Q: What does PET-OMat-S (machine-learned potential) give for Sc5PtAu4(110) surface (P4/mmm, tetragonal) (slab thickness = 9.4 Å)?
A: The surface energy is 1.05 J/m2.

Q: What does HISS give for Ba2MgSn6(10-10) surface (P-3m1, trigonal) (slab thickness = 12.0 Å) (remark: doubtful: it includes the strain energy of another functional's geometry)?
A: The surface energy is 0.40 J/m2.

Task: estimate the LAK result for a neutral Sn vacancy in Si3Ge2Sn (I-4m2) (30-atom cell).
Answer: computed gap between filled and empty levels 0.103 eV

Q: What does DFT-r2SCAN give for a neutral Pd-site vacancy (site 6 of 6) in Pd15CuIn4 (P4/mmm, tetragonal) (calculated in a cell of 40 atoms)?
A: The density of states within about 0.4 eV of the Fermi level is 0.719 states/eV per atom.

Q: What does DFT-PBEsol give for Hf3CoGe2(100) surface (Pnma, orthorhombic) (slab thickness = 15.8 Å)?
A: The work function is 4.24 eV.

Task: estimate the DFT-PBEsol result for TiRh(010) surface (Cmcm, orthorhombic) (slab thickness = 9.3 Å).
Answer: work function 4.25 eV

Task: estimate the DFT-PBEsol result for FeRh2Co (I-4m2, tetragonal) (remark: without LO-TO splitting).
Answer: highest zone-center phonon 246 cm-1

Task: estimate the TPSS result for HfMoSb (I4/mmm, tetragonal).
Answer: formation energy -0.33 eV/atom

Q: What does DFT-r2SCAN give for the (100) surface of GdCoSi3 (I4mm) (8.1 Å film)?
A: The work function is 4.10 eV.

As measured, undoped NaBiTi2O6 (alloy, R3c) has a band gap of 3.26 eV (diffuse reflectance).
Q: What does TPSS give for a neutral O-site vacancy (4-fold site) in NaBiTi2O6 (P4mm, tetragonal) (calculated in a cell of 30 atoms)?
A: The computed widest gap near the Fermi level is 1.386 eV and the computed gap between filled and empty levels is 0.969 eV.

Q: What does DFT-PBEsol give for TiCrAlC (P-6m2, hexagonal)?
A: The formation energy is -0.49 eV/atom.

Task: estimate the DFT-PBEsol result for MgYPt4Al2 (R-3m, rhombohedral).
Answer: bulk modulus 139 GPa